We ran N12 on the (100) surface of LaAuInGa2 [Imm2] (4.3 Å film) and found that its calculated band gap Eg is 0.0 eV.
When the (110) surface of CaSiN2 [I-42d] (7.4 Å film) is calculated with r²SCAN, the calculated band gap Eg is 3.1 eV. When bulk CaSiN2 (Pbca) is measured, the optical gap is 4.5 eV (at an unstated temperature, by diffuse reflectance).
When the (11-20) surface of CaCuZnAl [R3m] (6.4 Å film) is calculated with GGA-PBEsol, the calculated band gap Eg is 0.0 eV.
When MgLu2B6 [P6/mmm] is calculated with r²SCAN+SOC, the calculated band gap Eg is 0.0 eV.